Simulation summary

DFT-PBE run on TiV (I4₁/amd, No. 141), at the lattice parameters of TiNb finished: calculated bandgap = 0.00 eV
DFT (r2SCAN) run on Ba2SrWO6 (R-3) finished: average electron effective mass = 0.86 m0
SevenNet-0 (machine-learned potential) run on MoVC₂ (P3̄m1, No. 164) finished: formation enthalpy = -0.28 eV/atom
DFT (LDA) run on CrSbCl (P3m1, No. 156) (remark: not the ground state) finished: electronic density of states near the Fermi level (within about 0.2 eV) = 0.886 states/eV per atom, mean carrier speed at the Fermi energy = 2.259 10⁵ m/s, spin polarisation in the vicinity of the Fermi level = 65.43 %, largest single-site spin moment (m_max) = 3.185 μB
PET-OMat-S (machine-learned potential) run on Cu2InAlS4 (I-4), -2% biaxial strain in the (001) plane finished: strain-induced change in total energy = 4.100 meV per atom, average in-plane stress (tensile positive) = -1.633 GPa
DFT-PBEsol run on Co₃Pd₂ (C2/m, No. 12) finished: average volume per atom = 12.2 Å³ per atom
optB88-vdW run on orthorhombic RuB₂ finished: electronic density of states near the Fermi level (within about 0.2 eV) = 0.225 states/eV per atom
DFT-PBE run on Au₁₀InBi (C2, No. 5), -0.5% isotropic strain within the (100) plane finished: calculated bandgap = 0.00 eV
DFT-PBEsol run on La₂PbSnO₆ (R3̄, No. 148) finished: lowest zone-center optical phonon frequency (negative if imaginary) = 78.42 cm^-1, mean high-frequency relative permittivity = 5.199, long-wavelength index of refraction (isotropic average) = 2.280, ne − no = -0.198
DFT-PBE run on Nb₅Cu₄Si₄ (I4/m, No. 87) finished: average volume per atom = 14.6 Å³ per atom; vs expt.: volume = 14.38 Å³/atom (diffraction)
PET-OMat-S (machine-learned potential) run on L10 CoPt (P4/mmm) finished: formation enthalpy = -0.09 eV/atom
DFT (r2SCAN) run on 2H-SiC (P6₃mc, No. 186) finished: mh* (harmonic average over directions) = 0.695 m0; vs expt.: SiC (phase not stated): hole mass = 1 m_e
MACE-MPA-0 (machine-learned potential) run on orthorhombic perovskite BaTiO₃, +2.4% isotropic strain within the (001) plane finished: average volume per atom = 14.0 Å³ per atom; vs expt.: unstrained BaTiO3 (Amm2): volume = 12.87 Å³/atom (diffraction)
DFT-PBEsol run on elpasolite Cs2LiLaCl6 (Fm-3m) finished: εs = 11.4
SCAN run on Ag₂PbO₂ (C2/c, No. 15) finished: average volume per atom = 17.4 Å³ per atom; vs expt.: volume = 17.34 Å³/atom (diffraction)
DFT-PBEsol run on Lu₂TiAlO₆ (Fm3̄m, No. 225) finished: formation enthalpy = -3.03 eV/atom